First-principles data

According to r2SCAN, Hf2SSe3 in P-3m1 (P-3m1 configuration, 25% heteroatomic pairs) (remark: doubtful: it includes the strain energy of another functional's geometry) has a relative energy vs. P3m1 ordering of 0.003 meV atom⁻¹.
When Ge2SSe (alloy, Pnma) is measured, the band gap is 1.28 eV (optical absorption). According to GW (G0W0@PBE), Ge2SSe in Pmc21 has a calculated bandgap energy of 1.36 eV.
Experiment gives unstrained CaTiO3 (Pnma) a band gap of 3.6 eV (approximate). At the HSE06 level, calcium titanate (CaTiO3) in P4mm (at the lattice parameters of PbTiO3) shows a calculated bandgap energy of 3.96 eV.
According to PBEsol, Na2H6SeSO10 in P1 has a static k value of 5.7.
At the WC level, rhombohedral chromium(III) selenide in R-3 ((0001) biaxial strain, ε∥ = +2.4%, ε⊥ = 0) shows a calculated bandgap energy of 0.00 eV.
According to PBEsol, Ba2O6TiZr in Fm-3m (-0.8% (110) biaxial strain) has a strain energy Es of 2.080 meV atom⁻¹ and a mean in-plane stress (negative in compression) of -2.852 GPa.
According to r2SCAN, silica (SiO2) in P6222 (+1.2% (10-10) biaxial strain) has a strain energy Es of 2.539 meV atom⁻¹ and a mean in-plane stress (negative in compression) of 2.668 GPa.
At the GFN1-xTB (tight binding) level, AlGaP2 in R3m shows a volume of 21.9 Å³/atom.